At the PBEsol level, NbHfSn2O6 (space group Fm-3m, #225) shows an energy of formation of -2.25 eV/atom. At the GW (G0W0 from PBE) level, rhombohedral MoS2 shows a calculated band gap of 1.14 eV. As measured, PtGe2 (Pnnm) has a = 5.779, b = 6.197, c = 2.914 Å (diffraction, on the paper's own axes). According to r2SCAN, PtGe2 (space group Pnnm, #58) (+2% biaxial strain in the (001) plane) has a lattice constant a of 5.877 Å, a lattice constant b of 6.339 Å, a lattice constant c of 2.897 Å, a density of 10.47 g/cm³, a mean distance to the nearest neighbour of 2.538 Å and a shortest distance from Ge to its first shell of neighbours of 2.532 Å. At the PET-OMAD-S (machine-learned potential) level, Ta2HfSi6 (space group C222, #21) shows an energy of formation of -0.58 eV/atom. At the SevenNet-l3i5 (machine-learned potential) level, GaInAs2 (space group P3m1, #156) (at 6 GPa) shows a volume of 24.2 Å³/atom. At the PBEsol level, CrZrHfN3 (space group Imm2, #44) (remark: doubtful) shows an energy of formation of -1.46 eV/atom. At the MACE-MPA-0 (machine-learned potential) level, Ga3AsSb2 (space group I-4m2, #119) shows a shear modulus (Hill average) of 26.90 GPa, a Young's modulus (Hill average) of 68.55 GPa, an elastic constant C11 of 91.87 GPa, an elastic constant C12 of 18.68 GPa, an elastic constant C13 of 40.04 GPa and an elastic constant C33 of 73.94 GPa. Experiment gives LiTaO3 (R3c) a Young's modulus of 200 GPa (approximate value). Experiment gives LiTaO3 (trigonal, R3c) a shear modulus of 92.02 GPa (298 K, Hill average of single-crystal elastic constants). At the SevenNet-l3i5 (machine-learned potential) level, LiTaO3 (space group P4/mbm) shows a shear modulus (Hill average) of 96.97 GPa, a Young's modulus (Hill average) of 238.7 GPa and an energy relative to the R3c structure of 86.20 meV/atom. At the PBEsol level, a sheet of Ti2SSe3 shows a work function of 5.41 eV. At the revTPSS level, CoIrSi2 (space group P21, #4) (+1% biaxial strain in the (001) plane) shows a calculated band gap of 0.00 eV. At the PBEsol level, AlAgKF5 (space group Pmmm, #47) (+3.38% shear strain between [001] and [100]) shows a calculated band gap of 3.08 eV. At the WC level, GaLiSTe (space group P3m1, #156) shows a calculated band gap of 0.00 eV. At the rev-vdW-DF2 level, SnTaS2Se2 (space group P3m1, #156) shows a density of states within about 0.2 eV of the Fermi level of 0.470 states/eV per atom. At the rev-vdW-DF2 level, K2AgF4 (space group C2/m) (remark: doubtful: it includes the strain energy of another functional's geometry) shows an energy of formation of -2.12 eV/atom. According to PBE, Hf2GeSiO8 (space group I-4) (+2% biaxial strain in the (100) plane, other dimensions held) (remark: doubtful) has an energy relative to the unstrained cell of 11.86 meV/atom. According to rev-vdW-DF2, TaWSe2Te2 (space group P3m1, #156) (at 2 GPa) has a change in volume of -4.184 %. At the HSE06@PBE level, NbBiPb2O6 (space group Amm2, #38) shows a calculated band gap of 2.56 eV. According to rVV10, ReMoS4 (space group P-3m1, #164) (remark: doubtful: it includes the strain energy of another functional's geometry) has an energy of formation of -0.62 eV/atom. At the MACE-MPA-0 (machine-learned potential) level, Sn2SiGeTe8 (space group Pmmm, #47) (remark: doubtful: it relaxed to a cell whose proportions differ from the given one's by over 8%; without LO-TO splitting) shows a top optical phonon of 235 cm-1. According to GFN1-xTB (tight binding), GaInN2 (space group P3m1, #156) (+4.5% biaxial strain in the (0001) plane) has a volume of 15.9 Å³/atom. At the PET-MAD-S 1.6 (machine-learned potential) level, ScInN2 (space group P3m1, #156) (P3m1 order with 12% unlike pairs) shows an energy relative to the P3m1 order with 25% unlike pairs of -13.33 meV/atom. According to PBE, ScLaSe3 (space group P3m1, #156) has a volume of 27.2 Å³/atom. At the PBEsol level, Al2YLuO6 (space group P4/mmm, #123) shows a calculated smallest direct gap of 3.538 eV. At the r2SCAN level, Zn7HgSeTe7 (space group Pm, #6) (+1% uniaxial strain along [001]) shows a longest distance from Te to its first shell of neighbours of 2.792 Å and a mean transverse strain of -0.230 %. When Mn5O8 (C2/m) is measured, the ordered moment is 3.8 μB (for Mn, give or take 0.2, the largest of three sites, at 9 K, by neutron diffraction, on a powder). According to TPSS, Mn5O8 (space group C2/m, #12) has a largest spin moment on one atom of 3.961 μB. At the PBEsol level, Mn2AlAs3 (space group P-6m2) (on the lattice of Sc2AlAs3) shows a density of states within about 0.2 eV of the Fermi level of 0.585 states/eV per atom, a spin polarisation near the Fermi level of 6.01 % and a largest spin moment on one atom of 3.481 μB. At the revPBE+D3(BJ) level, KF (space group Fm-3m) (+1% uniaxial strain along [001]) shows an energy relative to the unstrained cell of 0.353 meV/atom and a uniaxial stress, positive in tension of 0.608 GPa. At the MS2 level, a freestanding sheet of VHfS4 (+4% biaxial strain in its plane) shows a net moment of 0.17 μB/atom. According to PBEsol, CuW (space group P4/mmm, #123) (-3% biaxial strain in the (001) plane, other dimensions held) has a lowest optical phonon at the zone centre (negative if imaginary) of 169.3 cm⁻¹. At the r2SCAN level, TiZrPb2O6 (space group R3m, #160) shows an energy of formation of -2.62 eV/atom. According to PBEsol, rock-salt TiN (+2% biaxial strain in the (001) plane) (remark: without LO-TO splitting) has a top optical phonon of 553 cm-1. At the PBEsol level, NiFe2Mn (space group C2/m, #12) (+1% biaxial strain in the (001) plane) (remark: doubtful) shows a net moment of 0.51 μB/atom.